Computed values

ordered ScP0.2As0.8 [No. 71] by AM05 -> electronic density of states near the Fermi level (within about 0.2 eV) 0.137 states/eV per atom
CrRhNi2 [F222], +2.4% biaxial strain in the (001) plane by PBEsol+DMFT -> computed bandgap 0.00 eV
Co2Pt2Ni3 [No. 12], +0.8% strain applied along the [010] axis by PET-OMat-S (machine-learned potential) -> ΔE vs. the undeformed cell 0.357 meV atom⁻¹, applied uniaxial stress (σ > 0 for tension) 1.151 GPa
Hg2SO4 [No. 13] by r²SCAN+D3(BJ) -> atomic volume 16.6 Å3/atom [experiment: volume 16.61 Å³/atom (diffraction)]
Cd3PbS3Se [No. 38] by r²SCANh -> computed minimum vertical band gap 2.491 eV, median energy of optical excitations 6.021 eV
CsLi2Cl3 [No. 115], at the lattice parameters of CsLi2Br3 by SevenNet-0 (machine-learned potential) -> elastic constant C44 3.40 GPa, Poisson's ratio from the Hill-averaged bulk and shear moduli 0.161, polycrystalline longitudinal elastic wave velocity v_l 2.175 km s⁻¹, transverse wave speed c_T in a polycrystalline solid 1.382 km s⁻¹, Debye characteristic temperature from elastic data 143.4 K
Mg2Sn2HgTe5 [No. 8] by PBEsol -> electronic density of states near the Fermi level (within about 0.2 eV) 0.259 states/eV per atom
KAlO2 [Pbca], +1.6% biaxial strain in the (001) plane by HLE16 (remark: doubtful) -> direction-averaged hole mass m_h (harmonic mean) 4.786 mₑ
ScPb2VO6 [No. 123] by LDA (remark: doubtful: it includes the strain energy of another functional's geometry) -> formation enthalpy -2.34 eV atom⁻¹
Zn3SeTe2 [No. 21], +1.5% biaxial strain parallel to (001), zero out-of-plane strain by HLE17 -> electron effective mass 0.08 mₑ
β-Mn2V2O7, under biaxial strain of -1.6% in the (001) plane by PBEsol+DMFT -> largest long-lived d-shell local moment in the paramagnetic state 4.807 μ_B, largest instantaneous d-shell magnetic moment 4.827 μ_B
FeNiAs [No. 189], magnetic ordering: UUD by PBEsol -> nearest-neighbor distance averaged over all atoms 2.313 Å
C6H12Se2 [P-1], at 2 GPa by HSE06+D3 -> electron effective mass 2.17 mₑ
LiNbIrIn [No. 216] by vdW-DF-C09 -> atomic volume 15.7 Å3/atom
Ta2Ni3PdAu2 [No. 72], Ibam ordering, 50% unlike pairs by r2SCAN -> formation enthalpy -0.17 eV atom⁻¹
Ni6GaAl5 [No. 65] by PBEsol -> softest optical mode frequency at q = 0 (negative if unstable) 78.98 cm-1